Relaxed structures from a DFT study of interstitial Cl in La2O3 (Ia-3)

They can include metastable forms and reference structures, such as a clean host or a free molecule. Learned potentials proposed many of the starting structures, and made any amorphous part.

A periodic cell (ClLa64O96, charge +1), relaxed in r2SCAN:
161
Lattice="-11.3787 -11.3787 0 -11.3787 0 -11.3787 0 -11.3787 -11.3787" pbc="T T T"
La -11.367 -11.357 -22.722
O -12.955 -12.834 -21.597
O -15.897 -15.492 -21.29
O -18.518 -18.219 -21.157
La -14.539 -17.072 -19.902
La -13.902 -11.383 -19.899
La -17.059 -14.235 -19.583
La -11.358 -8.563 -19.592
O -15.598 -12.552 -18.652
O -18.53 -15.91 -18.648
O -9.91 -10.222 -18.641
O -18.227 -21.171 -18.529
O -15.894 -18.66 -18.524
O -12.534 -12.965 -18.529
O -21.177 -18.522 -18.215
O -15.477 -15.612 -18.226
O -12.966 -9.92 -18.216
La -17.075 -22.752 -17.074
La -14.215 -19.59 -17.059
La -22.737 -17.088 -17.095
La -17.057 -17.072 -17.067
La -19.892 -14.553 -17.062
La -14.213 -13.906 -17.069
La -17.046 -11.382 -17.079
La -11.383 -11.379 -17.062
La -8.533 -8.862 -17.058
O -15.482 -21.311 -15.916
O -18.645 -18.539 -15.918
O -12.953 -15.619 -15.912
O -9.78 -12.848 -15.917
O -15.47 -9.913 -15.907
O -12.529 -18.66 -15.592
O -18.206 -15.486 -15.613
O -15.896 -12.962 -15.609
O -10.219 -9.794 -15.603
O -12.535 -7.268 -15.605
O -15.6 -18.241 -15.477
O -21.243 -15.882 -15.474
O -9.901 -15.912 -15.484
O -12.832 -12.546 -15.481
O -7.153 -10.229 -15.494
La -17.073 -19.917 -14.562
La -11.374 -14.23 -14.561
La -19.584 -17.077 -14.243
La -13.894 -17.072 -14.219
La -14.535 -11.383 -14.233
La -8.867 -11.384 -14.227
La -3.183 -11.359 -14.183
La -13.926 -5.71 -14.215
La -11.373 -19.91 -13.883
La -5.68 -14.251 -13.913
La -17.062 -14.216 -13.907
La -11.385 -8.537 -13.901
O -12.83 -21.602 -12.952
O -9.912 -18.23 -12.961
O -15.611 -15.907 -12.979
O -7.148 -12.567 -12.991
O -18.514 -12.527 -12.964
O -12.839 -10.224 -12.956
O -9.926 -6.853 -12.97
O -12.538 -15.481 -12.851
O -4.54 -9.823 -12.86
O -6.867 -7.289 -12.858
O -10.216 -12.973 -12.845
O -21.552 -12.918 -12.802
O -15.89 -9.795 -12.832
O -12.516 -4.09 -12.808
O -18.67 -15.596 -12.553
O -13 -7.148 -12.558
O -12.958 -18.535 -12.515
O -7.259 -15.606 -12.539
O -4.111 -12.861 -12.542
O -15.479 -12.835 -12.536
O -9.805 -9.928 -12.54
La -8.524 -19.575 -11.361
La -11.346 -17.058 -11.409
La -14.234 -14.554 -11.393
La -19.914 -13.891 -11.384
La -8.529 -13.902 -11.385
La -17.057 -11.352 -11.4
La -11.379 -11.396 -11.384
La -5.702 -11.412 -11.391
La -14.21 -8.869 -11.367
La -2.847 -8.918 -11.417
La -8.553 -8.217 -11.393
La -17.054 -5.692 -11.363
La -11.391 -5.692 -11.385
La -5.726 -5.688 -11.415
La -14.211 -3.172 -11.367
O -4.15 -7.23 -10.338
O -9.788 -15.603 -10.216
O -12.965 -12.861 -10.197
O -18.644 -9.899 -10.219
O -7.292 -9.944 -10.239
O -15.473 -7.16 -10.211
O -9.793 -4.222 -10.232
O -18.261 -12.914 -9.959
O -10.211 -18.648 -9.914
O -15.914 -15.53 -9.946
O -6.852 -12.98 -9.92
O -12.532 -9.807 -9.909
O -1.17 -9.791 -9.911
O -10.235 -7.279 -9.924
O -12.828 -15.944 -9.836
O -9.92 -12.557 -9.792
O -4.235 -10.254 -9.813
O -15.6 -10.231 -9.786
O -7.167 -6.866 -9.81
O -12.836 -4.534 -9.783
O -9.917 -1.155 -9.782
La -11.375 -14.235 -8.865
La -5.72 -8.579 -8.901
La -17.054 -8.53 -8.854
La -11.38 -2.848 -8.857
La -3.049 -5.937 -8.802
La -8.875 -5.697 -8.56
La -8.855 -17.067 -8.536
La -13.884 -11.374 -8.536
La -8.203 -11.402 -8.544
La -19.614 -11.33 -8.541
La -5.822 -2.751 -8.339
La -11.377 -8.535 -8.212
O -1.44 -6.912 -7.356
O -15.593 -12.563 -7.257
O -9.907 -10.225 -7.281
O -12.826 -6.86 -7.266
O -7.157 -4.513 -7.312
O -6.848 -9.795 -7.164
O -4.529 -7.309 -7.214
O -10.213 -4.113 -7.15
O -10.229 -15.491 -7.147
O -12.484 -12.926 -7.121
O -7.265 -12.843 -6.856
O -9.764 -7.161 -6.856
Cl -4.065 -4.27 -6.907
O -7.286 -1.455 -6.902
O -12.947 -9.924 -6.834
La -11.314 -11.34 -5.678
La -8.545 -8.904 -5.702
La -2.852 -8.182 -5.704
La -5.912 -5.918 -5.671
La -11.365 -5.704 -5.683
La -8.534 -3.183 -5.7
La -14.089 -13.671 -5.577
O -2.28 -4.692 -5.221
O -9.739 -12.818 -4.481
O -7.365 -7.217 -4.468
O -6.837 -4.186 -4.258
O -1.322 -4.106 -4.289
O -10.198 -9.781 -4.213
O -4.496 -1.561 -4.208
O -7.132 -10.234 -4.113
O -4.317 -6.891 -4.109
O -12.761 -12.475 -4.034
La -11.232 -14.164 -3.058
La -5.688 -8.576 -3.131
La -8.815 -11.335 -2.819
La -8.222 -5.687 -2.801
O -4.212 -4.541 -1.59
O -6.844 -7.278 -1.441
O -9.789 -9.898 -1.14

A periodic cell (ClLa32O48, charge +2, net moment 1 μB), relaxed in HSE06 with forces of up to 0.12 eV/Å left:
81
Lattice="0 0 -11.3787 0 11.3787 0 11.3787 0 0" pbc="T T T"
La 11.294 0.005 -11.353
La 8.51 2.547 -11.36
La -0.001 5.737 -11.362
La 5.707 5.701 -11.376
La 8.543 8.215 -11.366
La 2.847 3.267 -11.32
La 2.843 8.873 -11.345
La 5.739 11.37 -11.29
O 4.077 1.473 -10.226
O 7.26 4.25 -10.192
O 1.572 7.189 -10.205
O 9.776 9.918 -10.192
O 10.189 1.583 -9.916
O 1.144 4.159 -9.893
O 6.861 7.294 -9.897
O 7.138 1.202 -9.754
O 4.233 4.549 -9.789
O 9.923 6.885 -9.777
O 4.489 9.8 -9.816
O 1.432 10.239 -9.824
La 5.679 2.869 -8.84
La 0.004 8.56 -8.811
La 3.096 0.09 -8.599
La 2.487 5.67 -8.554
La 8.838 0.006 -8.544
La 8.237 5.681 -8.529
La 11.355 2.88 -8.23
La 5.77 8.466 -8.24
O 1.376 1.211 -7.27
O 4.277 6.792 -7.294
O 7.126 10.197 -7.279
O 9.918 4.541 -7.246
O 1.155 7.181 -7.167
O 4.491 1.552 -7.145
O 6.864 4.092 -7.134
O 10.176 9.867 -7.119
O 9.715 1.513 -6.874
O 7.305 7.14 -6.854
O 4.085 9.829 -6.926
O 1.583 4.214 -6.825
La 5.833 0.078 -5.696
La 11.177 0.189 -5.679
La 2.816 2.5 -5.662
La 8.531 3.22 -5.668
La 5.749 5.638 -5.663
La 11.36 5.661 -5.675
La 2.921 7.862 -5.738
La 8.544 8.864 -5.675
O 1.493 9.786 -5.324
Cl 2.817 10.753 -5.046
O 7.304 1.464 -4.517
O 4.116 4.196 -4.51
O 9.812 7.169 -4.498
O 10.209 4.117 -4.199
O 4.592 7.203 -4.199
O 6.865 9.828 -4.226
O 4.273 1.107 -4.082
O 1.158 1.595 -4.097
O 7.161 4.521 -4.067
O 1.494 6.88 -4.098
O 9.956 10.221 -4.069
La 11.347 8.509 -3.157
La 5.714 2.857 -3.145
La 8.201 -0.001 -2.786
La 3.208 5.673 -2.798
La 8.855 5.712 -2.824
La 11.343 2.897 -2.457
La 5.689 8.558 -2.496
La 2.629 0.261 -2.43
O 9.886 1.192 -1.557
O 1.468 4.571 -1.553
O 7.156 6.884 -1.572
O 1.241 9.903 -1.596
O 4.542 4.114 -1.452
O 10.25 7.347 -1.477
O 4.255 10.268 -1.464
O 6.835 1.574 -1.432
O 9.768 4.286 -1.13
O 4.118 7.179 -1.139
O 7.278 9.918 -1.129
O 1.51 1.568 -0.963

A periodic cell (ClLa32O48, charge +1), relaxed in HSE06:
81
Lattice="0 0 -11.3787 0 11.3787 0 11.3787 0 0" pbc="T T T"
La 2.826 3.174 -11.375
O 4.172 1.483 -10.255
O 7.253 4.244 -10.224
O 1.555 7.158 -10.215
O 9.756 9.916 -10.204
O 10.123 1.645 -9.97
O 1.135 4.118 -9.92
O 6.845 7.259 -9.915
O 4.579 9.78 -9.934
O 1.337 10.104 -9.896
O 7.117 1.16 -9.804
O 4.209 4.539 -9.804
O 9.892 6.825 -9.797
La 5.72 2.902 -8.891
La 11.278 8.443 -8.831
Cl 1.012 0.005 -8.531
La 8.82 0.001 -8.535
La 2.494 5.69 -8.535
La 8.178 5.69 -8.535
La 3.626 11.376 -8.537
La 11.275 2.939 -8.241
La 5.72 8.476 -8.179
O 9.891 4.555 -7.271
O 4.209 6.84 -7.265
O 7.118 10.218 -7.267
O 1.328 1.28 -7.171
O 6.844 4.12 -7.155
O 4.576 1.597 -7.137
O 1.135 7.262 -7.15
O 10.122 9.735 -7.1
O 9.753 1.464 -6.865
O 1.554 4.222 -6.856
O 7.253 7.136 -6.846
O 4.172 9.893 -6.816
La 2.831 2.533 -5.654
La 8.508 3.182 -5.679
La 5.662 5.68 -5.684
La 11.374 5.684 -5.669
La 2.824 8.205 -5.694
La 8.506 8.832 -5.671
La 5.724 11.369 -5.622
La 11.271 11.354 -5.605
O 7.271 1.465 -4.514
O 4.067 4.216 -4.534
O 9.787 7.141 -4.514
O 1.542 9.925 -4.543
O 1.142 1.579 -4.217
O 10.196 4.105 -4.23
O 4.509 7.267 -4.229
O 6.839 9.796 -4.205
O 4.208 1.176 -4.1
O 7.122 4.528 -4.106
O 1.457 6.852 -4.105
O 9.896 10.206 -4.072
La 5.67 2.855 -3.169
La 11.367 8.513 -3.167
La 2.486 0.001 -2.846
La 8.191 0 -2.845
La 3.157 5.689 -2.846
La 8.841 5.689 -2.845
La 11.368 2.867 -2.522
La 5.671 8.523 -2.523
O 9.896 1.173 -1.618
O 1.457 4.528 -1.585
O 7.122 6.851 -1.584
O 4.209 10.201 -1.593
O 6.839 1.583 -1.487
O 4.509 4.113 -1.463
O 10.196 7.273 -1.461
O 1.143 9.8 -1.474
O 9.787 4.238 -1.175
O 4.067 7.163 -1.158
O 7.272 9.913 -1.178
O 1.543 1.455 -1.147
La 5.725 0.01 -0.072
La 11.273 0.024 -0.085
La 8.505 2.548 -0.019
La 5.662 5.699 -0.006
La 11.374 5.695 -0.021
La 8.51 8.197 -0.011
La 2.831 8.847 -0.038

A periodic cell (ClLa32O48, net moment 1 μB), relaxed in HSE06:
81
Lattice="0 0 -11.3787 0 11.3787 0 11.3787 0 0" pbc="T T T"
La 8.583 2.522 -11.375
La 8.577 8.198 -11.37
La 5.733 11.375 -11.359
O 4.124 1.474 -10.259
O 9.854 9.899 -10.253
O 7.315 4.251 -10.23
O 1.619 7.161 -10.22
O 10.258 1.573 -9.934
O 1.183 4.093 -9.933
O 6.876 7.283 -9.902
O 1.496 10.286 -9.889
O 7.184 1.176 -9.792
O 4.253 4.538 -9.823
O 9.936 6.822 -9.8
O 4.534 9.808 -9.819
La 5.715 2.867 -8.905
La 0.071 8.547 -8.812
La 3.111 0.072 -8.587
La 2.511 5.641 -8.557
La 8.909 11.356 -8.575
La 8.242 5.684 -8.541
La 0.018 2.84 -8.216
La 5.784 8.481 -8.236
O 1.518 1.31 -7.332
O 9.914 4.5 -7.278
O 4.199 6.893 -7.297
O 1.649 9.847 -7.311
O 7.155 10.246 -7.299
O 4.61 1.607 -7.177
O 6.868 4.078 -7.15
O 1.024 7.036 -7.192
O 10.114 9.745 -7.184
O 9.8 1.425 -6.873
O 7.277 7.143 -6.867
O 1.618 4.211 -6.822
Cl 4.185 10.013 -6.301
La 0.141 11.248 -5.827
La 6.098 0.357 -5.693
La 2.913 2.514 -5.696
La 8.602 3.208 -5.692
La 11.331 5.595 -5.678
La 5.689 5.688 -5.685
La 2.599 7.94 -5.684
La 8.546 8.871 -5.677
O 4.138 4.239 -4.502
O 9.774 7.128 -4.508
O 1.588 9.797 -4.484
O 7.478 1.581 -4.369
O 1.259 1.51 -4.266
O 10.225 4.058 -4.209
O 4.508 7.228 -4.215
O 6.929 9.928 -4.227
O 4.4 1.226 -4.107
O 7.169 4.577 -4.12
O 1.41 6.752 -4.072
O 9.969 10.195 -4.124
La 11.37 8.531 -3.155
La 5.751 2.899 -3.107
La 2.593 11.337 -2.907
La 3.214 5.685 -2.816
La 8.879 5.681 -2.824
La 8.296 11.365 -2.786
La 5.701 8.569 -2.565
La 0.057 2.806 -2.54
O 9.976 1.175 -1.577
O 1.492 4.497 -1.588
O 7.165 6.874 -1.601
O 4.279 10.212 -1.564
O 1.214 9.784 -1.484
O 6.888 1.58 -1.412
O 4.56 4.132 -1.446
O 10.224 7.268 -1.447
O 1.656 1.44 -1.225
O 9.844 4.218 -1.162
O 4.15 7.175 -1.158
O 7.305 9.906 -1.147
La 2.863 3.168 -0.02
La 0.025 5.692 -0.006
La 5.715 5.714 -0.011
La 2.88 8.874 -0.001
La 0.045 11.373 -0.041

A periodic cell (ClLa32O48, charge -1), relaxed in HSE06 with forces of up to 0.11 eV/Å left:
81
Lattice="0 0 -11.3787 0 11.3787 0 11.3787 0 0" pbc="T T T"
La 8.576 2.525 -11.375
La 0.018 5.701 -11.361
La 8.598 8.198 -11.348
La 5.712 11.377 -11.34
O 4.106 1.459 -10.251
O 7.297 4.24 -10.238
O 1.641 7.164 -10.225
O 9.867 9.92 -10.247
O 1.541 10.324 -10.014
O 10.256 1.587 -9.941
O 1.181 4.088 -9.931
O 6.878 7.274 -9.902
O 7.177 1.172 -9.79
O 4.248 4.528 -9.824
O 9.909 6.785 -9.816
O 4.537 9.769 -9.818
La 5.687 2.836 -8.903
La 0.172 8.649 -8.769
La 2.506 5.643 -8.555
La 8.911 11.365 -8.573
La 8.241 5.67 -8.549
La 3.027 11.312 -8.514
La 0.01 2.831 -8.209
La 5.79 8.473 -8.239
O 1.514 1.298 -7.333
O 9.911 4.496 -7.277
O 4.194 6.9 -7.319
O 7.164 10.25 -7.311
O 4.605 1.588 -7.159
O 0.998 7.001 -7.22
O 10.088 9.747 -7.178
O 1.596 9.781 -7.246
O 6.852 4.059 -7.146
O 9.786 1.435 -6.889
O 7.279 7.137 -6.871
O 1.617 4.196 -6.824
Cl 4.3 9.96 -6.229
La 0.216 11.172 -5.865
La 2.511 8.067 -5.766
La 6.122 0.388 -5.711
La 2.916 2.509 -5.696
La 8.601 3.211 -5.696
La 11.341 5.595 -5.677
La 5.668 5.71 -5.685
La 8.547 8.873 -5.672
O 4.134 4.243 -4.51
O 9.769 7.121 -4.512
O 7.486 1.594 -4.353
O 1.592 9.815 -4.376
O 1.283 1.524 -4.266
O 10.222 4.065 -4.209
O 4.55 7.229 -4.204
O 6.942 9.944 -4.225
O 4.421 1.236 -4.115
O 7.164 4.585 -4.115
O 1.401 6.779 -4.103
O 9.965 10.17 -4.113
La 5.749 2.908 -3.104
La 11.369 8.532 -3.135
La 3.205 5.712 -2.85
La 2.598 11.35 -2.903
La 8.876 5.689 -2.823
La 8.297 11.362 -2.783
La 5.714 8.567 -2.571
La 0.062 2.82 -2.549
O 9.969 1.198 -1.596
O 1.49 4.514 -1.595
O 7.171 6.87 -1.589
O 4.287 10.213 -1.567
O 4.556 4.139 -1.451
O 1.203 9.788 -1.486
O 6.874 1.585 -1.404
O 10.224 7.264 -1.436
O 1.646 1.458 -1.234
O 9.835 4.223 -1.161
O 4.159 7.17 -1.181
O 7.312 9.911 -1.131
La 0.042 -0.001 -0.064
La 2.861 3.164 -0.02
La 5.707 5.713 -0.013
La 2.878 8.874 -0.025

A periodic cell (ClLa32O48, charge +3), relaxed in HSE06 with forces of up to 0.14 eV/Å left:
81
Lattice="0 0 -11.3787 0 11.3787 0 11.3787 0 0" pbc="T T T"
La 8.523 2.542 -11.36
La 0.007 5.721 -11.357
La 5.706 5.7 -11.369
La 8.546 8.207 -11.361
La 11.322 11.375 -11.372
La 2.852 3.256 -11.336
La 2.852 8.859 -11.335
La 5.742 11.367 -11.294
O 4.066 1.474 -10.23
O 7.279 4.251 -10.198
O 1.567 7.182 -10.204
O 9.799 9.911 -10.214
O 10.197 1.565 -9.935
O 1.151 4.146 -9.901
O 6.854 7.306 -9.886
O 7.136 1.2 -9.766
O 4.236 4.546 -9.781
O 9.925 6.876 -9.779
O 1.438 10.242 -9.83
O 4.458 9.823 -9.732
La 5.692 2.879 -8.846
La 11.373 8.558 -8.816
La 3.078 0.134 -8.645
La 2.484 5.665 -8.565
La 8.822 11.37 -8.585
La 8.234 5.686 -8.53
La 11.34 2.881 -8.248
La 5.771 8.458 -8.248
O 1.343 1.222 -7.311
O 4.246 6.857 -7.27
O 7.073 10.195 -7.283
O 4.48 1.552 -7.157
O 9.909 4.552 -7.248
O 1.14 7.181 -7.157
O 6.844 4.094 -7.13
O 10.14 9.861 -7.123
O 9.645 1.52 -6.919
O 7.29 7.138 -6.851
O 1.587 4.225 -6.825
O 3.857 10.109 -6.294
La 5.957 0.191 -5.667
La 11.076 0.206 -5.706
La 2.839 2.521 -5.689
La 8.537 3.244 -5.672
La 5.75 5.644 -5.653
La 11.339 5.646 -5.684
La 2.862 7.782 -5.685
La 8.524 8.845 -5.667
O 1.527 9.91 -5.498
Cl 2.803 10.826 -5.338
O 7.388 1.505 -4.456
O 4.104 4.214 -4.508
O 9.786 7.144 -4.484
O 1.288 1.321 -4.183
O 10.261 4.058 -4.213
O 4.571 7.207 -4.187
O 6.872 9.863 -4.225
O 4.332 1.15 -4.104
O 7.165 4.537 -4.072
O 1.466 6.887 -4.073
O 9.955 10.204 -4.072
La 5.72 2.871 -3.12
La 11.308 8.495 -3.118
La 3.209 5.667 -2.773
La 8.854 5.691 -2.811
La 8.22 11.372 -2.757
La 2.662 0.202 -2.499
La 11.357 2.875 -2.454
La 5.705 8.549 -2.492
O 9.919 1.19 -1.568
O 1.465 4.54 -1.563
O 7.17 6.867 -1.567
O 1.264 9.862 -1.606
O 10.24 7.32 -1.469
O 4.276 10.234 -1.462
O 6.839 1.564 -1.414
O 4.545 4.119 -1.444
O 9.822 4.236 -1.158
O 4.129 7.173 -1.126
O 7.28 9.911 -1.111
O 1.571 1.532 -1.037

A periodic cell (ClLa32O48, charge +3), relaxed in DD-RSH-CAM with forces of up to 0.13 eV/Å left:
81
Lattice="0 0 -11.3787 0 11.3787 0 11.3787 0 0" pbc="T T T"
La 8.524 2.534 -11.356
La 0.004 5.72 -11.356
La 5.708 5.699 -11.369
La 8.549 8.206 -11.36
La 11.321 11.377 -11.369
La 2.851 3.258 -11.335
La 2.855 8.867 -11.332
La 5.743 11.364 -11.3
O 4.066 1.475 -10.227
O 7.278 4.25 -10.194
O 1.562 7.182 -10.204
O 9.798 9.915 -10.212
O 10.197 1.562 -9.928
O 1.151 4.149 -9.898
O 6.861 7.303 -9.885
O 7.132 1.202 -9.771
O 4.234 4.546 -9.785
O 9.924 6.876 -9.782
O 1.439 10.243 -9.833
O 4.46 9.825 -9.728
La 5.693 2.883 -8.852
La 11.37 8.56 -8.824
La 3.087 0.14 -8.652
La 2.48 5.665 -8.564
La 8.818 11.371 -8.587
La 8.235 5.681 -8.528
La 11.348 2.876 -8.235
La 5.786 8.451 -8.248
O 1.355 1.228 -7.306
O 4.244 6.866 -7.267
O 7.069 10.19 -7.276
O 4.482 1.539 -7.155
O 9.908 4.541 -7.245
O 1.142 7.176 -7.16
O 6.849 4.092 -7.129
O 10.129 9.865 -7.125
O 9.652 1.515 -6.915
O 7.293 7.134 -6.859
O 1.584 4.225 -6.824
O 3.863 10.112 -6.259
La 5.965 0.192 -5.656
La 11.074 0.203 -5.715
La 2.841 2.512 -5.688
La 8.534 3.242 -5.669
La 5.751 5.642 -5.653
La 11.335 5.646 -5.688
La 2.86 7.776 -5.687
La 8.523 8.847 -5.668
O 1.547 9.931 -5.548
Cl 2.803 10.817 -5.356
O 7.388 1.502 -4.454
O 4.109 4.219 -4.509
O 9.783 7.14 -4.48
O 1.265 1.335 -4.182
O 10.253 4.064 -4.21
O 4.566 7.204 -4.188
O 6.882 9.864 -4.218
O 4.328 1.157 -4.098
O 7.165 4.536 -4.079
O 1.463 6.895 -4.079
O 9.96 10.204 -4.08
La 5.715 2.871 -3.13
La 11.289 8.485 -3.113
La 3.215 5.668 -2.777
La 8.852 5.689 -2.813
La 8.219 11.373 -2.754
La 2.658 0.207 -2.499
La 11.357 2.877 -2.453
La 5.702 8.548 -2.485
O 9.92 1.194 -1.563
O 1.466 4.541 -1.558
O 7.17 6.871 -1.561
O 1.265 9.862 -1.608
O 10.234 7.314 -1.469
O 4.273 10.234 -1.458
O 6.843 1.563 -1.415
O 4.543 4.125 -1.446
O 9.82 4.235 -1.161
O 4.131 7.172 -1.127
O 7.279 9.911 -1.115
O 1.572 1.534 -1.037

A periodic cell (ClLa32O48, charge +2, net moment 1 μB), relaxed in DD-RSH-CAM:
81
Lattice="0 0 -11.3787 0 11.3787 0 11.3787 0 0" pbc="T T T"
La 11.292 0.01 -11.355
La 8.514 2.544 -11.359
La 5.709 5.7 -11.373
La 11.376 5.734 -11.361
La 8.547 8.212 -11.371
La 2.847 3.271 -11.325
La 2.85 8.877 -11.342
La 5.744 11.371 -11.292
O 4.084 1.478 -10.228
O 7.258 4.248 -10.189
O 1.57 7.188 -10.205
O 9.777 9.92 -10.188
O 10.188 1.579 -9.913
O 1.149 4.161 -9.893
O 6.872 7.291 -9.902
O 7.14 1.204 -9.757
O 4.232 4.545 -9.788
O 9.926 6.89 -9.781
O 4.492 9.806 -9.819
O 1.431 10.238 -9.832
La 5.684 2.87 -8.843
La 0.006 8.559 -8.817
La 3.094 0.102 -8.615
La 2.479 5.667 -8.554
La 8.838 0.008 -8.541
La 8.237 5.679 -8.534
La 11.357 2.881 -8.225
La 5.783 8.458 -8.246
O 1.378 1.214 -7.265
O 4.276 6.798 -7.29
O 7.118 10.195 -7.269
O 9.918 4.537 -7.245
O 1.153 7.172 -7.168
O 4.487 1.544 -7.138
O 6.866 4.096 -7.134
O 10.168 9.87 -7.119
O 4.06 9.82 -6.964
O 9.724 1.508 -6.871
O 7.307 7.138 -6.862
O 1.58 4.214 -6.826
La 5.825 0.085 -5.674
La 11.178 0.19 -5.682
La 2.815 2.497 -5.651
La 8.533 3.22 -5.672
La 5.753 5.638 -5.659
La 11.359 5.654 -5.673
La 2.914 7.846 -5.738
La 8.541 8.867 -5.673
O 1.484 9.774 -5.333
Cl 2.787 10.711 -5.031
O 7.297 1.463 -4.522
O 4.122 4.204 -4.508
O 9.812 7.169 -4.493
O 10.202 4.116 -4.198
O 4.588 7.202 -4.198
O 6.866 9.832 -4.221
O 4.272 1.138 -4.06
O 1.151 1.603 -4.099
O 7.165 4.517 -4.077
O 1.493 6.883 -4.102
O 9.956 10.217 -4.073
La 11.341 8.506 -3.153
La 5.712 2.86 -3.142
La 8.2 0.003 -2.785
La 3.21 5.673 -2.796
La 8.858 5.708 -2.826
La 11.345 2.899 -2.455
La 5.691 8.558 -2.488
La 2.637 0.272 -2.425
O 9.888 1.196 -1.557
O 7.156 6.885 -1.57
O 1.251 9.908 -1.597
O 4.541 4.122 -1.452
O 1.468 4.571 -1.549
O 10.249 7.343 -1.48
O 4.258 10.271 -1.458
O 6.845 1.573 -1.431
O 9.77 4.286 -1.134
O 4.125 7.181 -1.141
O 7.28 9.921 -1.133
O 1.511 1.572 -0.966

A periodic cell (ClLa32O48, charge +1), relaxed in DD-RSH-CAM:
81
Lattice="0 0 -11.3787 0 11.3787 0 11.3787 0 0" pbc="T T T"
O 4.177 1.49 -10.256
O 7.248 4.242 -10.222
O 1.553 7.165 -10.211
O 9.753 9.915 -10.201
O 10.118 1.642 -9.971
O 1.14 4.122 -9.924
O 6.848 7.258 -9.913
O 4.578 9.785 -9.933
O 1.323 10.119 -9.875
O 7.116 1.164 -9.807
O 4.205 4.538 -9.808
O 9.892 6.832 -9.797
La 5.721 2.906 -8.899
La 11.279 8.448 -8.831
Cl 1.04 0.005 -8.53
La 8.822 0.001 -8.534
La 2.485 5.69 -8.535
La 8.175 5.689 -8.536
La 3.644 11.376 -8.537
La 11.274 2.935 -8.24
La 5.719 8.472 -8.171
O 9.89 4.55 -7.271
O 4.205 6.839 -7.26
O 7.117 10.213 -7.265
O 1.316 1.263 -7.193
O 6.845 4.122 -7.156
O 4.573 1.594 -7.139
O 1.14 7.257 -7.146
O 10.117 9.738 -7.098
O 9.752 1.464 -6.868
O 1.553 4.214 -6.86
O 7.249 7.136 -6.849
O 4.178 9.889 -6.814
La 2.835 2.529 -5.652
La 8.508 3.184 -5.683
La 5.66 5.677 -5.683
La 11.375 5.681 -5.67
La 2.826 8.198 -5.691
La 8.504 8.834 -5.669
La 5.726 11.367 -5.618
La 11.271 11.35 -5.611
O 7.27 1.466 -4.509
O 4.068 4.211 -4.531
O 9.79 7.14 -4.512
O 1.541 9.922 -4.536
O 1.15 1.582 -4.224
O 10.191 4.106 -4.229
O 4.506 7.263 -4.226
O 6.841 9.802 -4.204
O 4.206 1.18 -4.099
O 7.123 4.523 -4.108
O 1.456 6.854 -4.106
O 9.896 10.204 -4.077
La 5.671 2.854 -3.172
La 11.366 8.512 -3.173
La 2.477 0.002 -2.845
La 8.19 -0.001 -2.845
La 3.162 5.688 -2.846
La 8.847 5.69 -2.846
La 11.367 2.868 -2.518
La 5.673 8.524 -2.519
O 9.897 1.175 -1.615
O 1.456 4.527 -1.584
O 7.123 6.856 -1.581
O 4.205 10.199 -1.593
O 6.843 1.579 -1.488
O 4.507 4.117 -1.465
O 10.191 7.272 -1.462
O 1.151 9.796 -1.468
O 1.54 1.459 -1.153
O 9.789 4.239 -1.18
O 4.067 7.167 -1.162
O 7.27 9.914 -1.181
La 5.725 0.014 -0.077
La 11.273 0.027 -0.078
La 8.506 2.544 -0.02
La 2.827 3.181 -0.001
La 5.659 5.703 -0.006
La 11.373 5.697 -0.02
La 8.51 8.195 -0.009
La 2.835 8.85 -0.037

A periodic cell (ClLa32O48, charge -1), relaxed in DD-RSH-CAM:
81
Lattice="0 0 -11.3787 0 11.3787 0 11.3787 0 0" pbc="T T T"
La 8.575 2.522 -11.373
La 0.018 5.7 -11.36
La 5.708 -0.001 -11.342
La 8.599 8.192 -11.35
O 4.112 1.463 -10.254
O 7.293 4.24 -10.235
O 1.636 7.169 -10.22
O 9.871 9.918 -10.243
O 1.539 10.325 -10.012
O 10.254 1.583 -9.943
O 1.188 4.094 -9.932
O 6.881 7.272 -9.903
O 7.175 1.173 -9.794
O 4.245 4.524 -9.825
O 9.903 6.779 -9.828
O 4.529 9.775 -9.819
La 5.686 2.836 -8.907
La 0.178 8.66 -8.767
La 2.502 5.647 -8.558
La 8.913 11.364 -8.571
La 8.239 5.669 -8.548
La 3.02 11.316 -8.517
La 0.011 2.834 -8.208
La 5.79 8.467 -8.242
O 1.511 1.3 -7.332
O 9.914 4.496 -7.269
O 4.19 6.9 -7.314
O 7.167 10.249 -7.307
O 4.607 1.592 -7.158
O 1.003 7.006 -7.216
O 1.592 9.784 -7.247
O 10.087 9.752 -7.174
O 6.86 4.059 -7.147
O 9.788 1.442 -6.902
O 7.276 7.135 -6.874
O 1.616 4.198 -6.829
Cl 4.298 9.964 -6.248
La 0.221 11.165 -5.871
La 2.504 8.067 -5.768
La 6.121 0.387 -5.707
La 2.916 2.505 -5.696
La 8.602 3.215 -5.694
La 11.343 5.594 -5.676
La 5.669 5.71 -5.683
La 8.545 8.877 -5.672
O 4.136 4.242 -4.508
O 9.773 7.119 -4.509
O 7.485 1.591 -4.358
O 1.59 9.818 -4.375
O 1.294 1.521 -4.264
O 10.221 4.068 -4.209
O 4.558 7.216 -4.195
O 6.947 9.945 -4.222
O 4.421 1.239 -4.115
O 7.166 4.581 -4.115
O 1.407 6.786 -4.107
O 9.959 10.16 -4.11
La 5.747 2.906 -3.108
La 11.366 8.535 -3.14
La 2.591 11.349 -2.896
La 3.215 5.708 -2.85
La 8.88 5.688 -2.822
La 8.291 11.362 -2.78
La 5.714 8.564 -2.562
La 0.061 2.82 -2.543
O 9.966 1.2 -1.594
O 1.491 4.508 -1.595
O 7.172 6.869 -1.584
O 4.286 10.206 -1.565
O 4.556 4.141 -1.453
O 1.205 9.789 -1.486
O 6.88 1.584 -1.405
O 10.224 7.263 -1.436
O 1.638 1.459 -1.234
O 9.838 4.221 -1.165
O 4.158 7.171 -1.181
O 7.312 9.912 -1.134
La 0.042 11.377 -0.065
La 2.862 3.166 -0.021
La 5.703 5.714 -0.011
La 2.879 8.88 -0.022
